Computed values

Calculations on KAlTe2 (I4/mcm) (+1% biaxial strain in the (001) plane) with MACE-MPA-0 (machine-learned potential) yield a strain energy E_s of 0.672 meV/atom and an avg. in-plane stress (+ = tension) of 0.313 GPa. With DFT-PBE, we obtain for In2Pb (Fm-3m, No. 225) (remark: doubtful) an electronic density of states near the Fermi level (within about 0.2 eV) of 0.308 states/eV per atom. Calculations on K2AgF4 (I4/mmm, No. 139) (-0.75% biaxial strain in the (110) plane) with PET-MAD-S 1.6 (machine-learned potential) yield a strain energy E_s of 0.307 meV/atom and an avg. in-plane stress (+ = tension) of -0.409 GPa. With DFT-PBE, we obtain for Ag2PbO2 (C2/c) a volume per atom of 18.7 A^3/atom. Experimentally, Ag2PbO2 (C2/c) has a volume of 17.30 Å³/atom (diffraction). With Tersoff (force field), we obtain for Ge3Si (P-4m2, No. 115) (+4.5% shear strain between [100] and [001]) a lowest zone-center optical phonon frequency (negative if imaginary) of 166.8 cm^-1. With PBE0, we obtain for HfTiO4 (I-4m2, No. 119) (at 20 GPa) a calculated bandgap energy of 4.54 eV. When HfTiO4 (orthorhombic, Pbcn) is measured, the optical gap is 3.42 eV (film, as deposited, indirect allowed transition, XPS Hf:Ti 0.48:0.52, optical absorption). With DFT-PBE, we obtain for HgS (P63mc, No. 186) a D_calc of 7.130 g/cm3, an average distance from each atom to its closest neighbor of 2.600 angstrom, a lattice parameter a of 4.248 angstrom, a unit cell dimension c of 13.87 angstrom and an average distance from the Hg site to its 4 nearest neighbors of 2.601 angstrom. Experimentally, HgS (phase not stated) has a density of 8.09 g/cm³. Calculations on Ca2TiSnO6 (P4/mmm, No. 123) (at 9 GPa) with DFT-PBEsol (remark: doubtful) yield a m_h* (harmonic average over directions) of 1.104 mₑ. With PBE+U, we obtain for Ca2CdMn2O7 (Cmcm, No. 63) a maximum atom-resolved spin moment of 3.160 Bohr magnetons. Calculations on wurtzite GaN (P63mc) with DFT (LDA) yield a C33 of 402.5 GPa, a C44 of 94.62 GPa, a Poisson's ratio (Voigt–Reuss–Hill average) of 0.264, a theoretical Vickers hardness (H_v, empirical model) of 16.82 GPa, a longitudinal wave speed c_L in a polycrystal of 7.487 km/s and an aggregate shear-wave velocity V_S of 4.240 km/s. In experiments on GaN (P63mc), the C33 is 379 GPa (wurtzite), the C44 is 101 GPa (wurtzite), the Poisson's ratio is 0.18 (single crystal, 298 K), the microindentation hardness is 10.2 GPa (wurtzite), the longitudinal speed of sound is 7.8 km/s (from the single-crystal elastic constants) and the transverse speed of sound is 4.444 km/s (single crystal, average of measured single-crystal elastic constants). With revPBE, we obtain for Cr2F5 (C2/c) (-0.75% uniaxial strain along [010]) a maximum atom-resolved spin moment of 3.722 Bohr magnetons, a strain energy E_s of 0.409 meV/atom and a uniaxial stress (tension positive) of -1.188 GPa. As measured, unstrained Cr2F5 (C2/c) has an ordered moment of 2.66 μB (for Cr, 2 K, neutron powder diffraction). With PBE+U, we obtain for EuGe4Si2 (Cmcm) a formation energy of -0.11 eV/atom. Calculations on MgZn3S4 (P-43m, No. 215) (-0.5% biaxial strain in the (111) plane) with PET-MAD-S 1.6 (machine-learned potential) yield a strain energy E_s of 0.405 meV/atom and an avg. in-plane stress (+ = tension) of -0.674 GPa. Calculations on Mg3P2 (Ia-3) with DFT (r2SCAN) yield a CBM effective mass of 0.33 mₑ. With MACE-MPA-0 (machine-learned potential), we obtain for RhCuAl (P3m1, No. 156) (at 9 GPa) a volume per atom of 12.9 A^3/atom. With PET-OMAD-S (machine-learned potential), we obtain for InGa3P3As (P3m1, No. 156) a C44 of 31.59 GPa, a Poisson's ratio (Voigt–Reuss–Hill average) of 0.272, a theoretical Vickers hardness (H_v, empirical model) of 5.640 GPa, a longitudinal wave speed c_L in a polycrystal of 5.077 km/s, an aggregate shear-wave velocity V_S of 2.841 km/s and an elastic-constant Debye temperature T_D of 335.7 K. With rev-vdW-DF2, we obtain for WO2F2 (Pmc21) (+1% biaxial strain in the (100) plane) (remark: doubtful) a CBM effective mass of 0.92 mₑ. With DFT-PBE, we obtain for KCoO2 (I-42d, No. 122) a net magnetic moment μ of 0.00 μB/atom. Calculations on CdHgSe2 (P-4m2) (+1% biaxial strain in the (001) plane) with WC yield a volume per atom of 29.4 A^3/atom. With DFT-PBE, we obtain for La2S2Te (P-3m1, No. 164) (on the lattice of Nd2S2Te) a lowest zone-center optical phonon frequency (negative if imaginary) of 79.84 cm^-1. Calculations on InGaAl2Sb4 (P-4m2, No. 115) (+1% uniaxial strain along [110]) with PBE+D3(BJ) (remark: doubtful: the gap is so narrow that the bands may be inverted) yield a CBM effective mass of 0.02 mₑ. Calculations on NaCuSe (P4/nmm, No. 129) (+1% uniaxial strain along [110]) with DFT-PBEsol yield a lowest zone-center optical phonon frequency (negative if imaginary) of 48.33 cm^-1. With SevenNet-l3i5+D3(BJ) (machine-learned potential), we obtain for InGaS2 (P-6m2, No. 187) (+1.5% uniaxial strain along [0001]) a volume per atom of 24.3 A^3/atom. Calculations on SnSiGe2 (R3m) (-0.8% uniaxial strain along [0001]) with DFT-PBE yield an electronic density of states near the Fermi level (within about 0.2 eV) of 0.053 states/eV per atom.